r²SCAN gives the neutral V_Se defect (site 5 of 6) in triclinic TaMo3Se6Te2 (P1, no. 1) (24-site supercell) a density of states within about 0.4 eV of the Fermi level of 0.145 states/eV per atom.

LDA predicts that the neutral Ni_Ge defect (next to 3 Co and 7 Ni) in orthorhombic CoNiGe (Pmc2_1, no. 26) (24-site supercell) has a density of states within about 0.4 eV of the Fermi level of 1.087 states/eV per atom.

MACE-MPA-0 (machine-learned potential) predicts that the neutral V_Ti defect (site 1 of 2) in monoclinic HfTi2SiO8 (P2, no. 3) (supercell size: 24 atoms, reference: pure elements) has a formation energy of 13.63 eV.

OFR2 predicts that monoclinic TlFeSe2 (C2/m, no. 12) (remark: not the ground state; doubtful) has a density of states within about 0.2 eV of the Fermi level of 0.633 states/eV per atom.

r²SCAN gives tetragonal RuCo2Ni (P4/mmm, no. 123) a density of states within about 0.4 eV of the Fermi level of 0.873 states/eV per atom, a spin polarisation near the Fermi level of -28.98 % and a largest spin moment on one atom of 2.012 μB.

r²SCAN gives cubic EuPtGe (P2_13, no. 198) a volume of 23.2 Å³ per atom. As measured, it has a volume of 23.43 Å³/atom (diffraction).

GGA-PBEsol predicts that SrCeN2 (R-3m) has a computed band gap of 1.02 eV.

HSE predicts that a film, in (100) orientation, of NbRh5 (≈8 Å thick, Nb → Ta substitution at the outermost Nb sites) has a density of states within about 0.2 eV of the Fermi level of 0.853 states/eV per atom.